CsPrS2 (P63/mmc): calculated and measured properties

### Lattice constant c
| source | value | notes |
|---|---|---|
| GGA-PBEsol | 15.81 Å | calculated |
| expt. | 16.02 Å | - |

### Lattice constant a
| source | value | notes |
|---|---|---|
| GGA-PBEsol | 4.178 Å | calculated |
| expt. | 4.237 Å | - |